{"compound": "SiC", "space_group": "Cm, no. 8", "system": "+1.6% strain applied along the [010] axis", "experimental value": "unstrained SiC (24-layer polytype, R3m): volume = 10.37 Å³/atom (diffraction)", "method": "PBEsol", "average volume per atom [Å3/atom]": 10.9}
{"compound": "CuAl2-type Ta2Ni", "space_group": "I4/mcm", "experimental value": "volume = 15.69 Å³/atom (diffraction)", "method": "SevenNet-0 (machine-learned potential)", "average volume per atom [Å3/atom]": 15.8}
{"compound": "Cd3BeS2Se2", "space_group": "Cmm2", "method": "PBEsol", "average volume per atom [Å3/atom]": 23.2}
{"compound": "ordered Ge0.25Si0.75O2", "space_group": "Fmm2, no. 42", "method": "MACE-MPA-0 (machine-learned potential)", "average volume per atom [Å3/atom]": 18.8}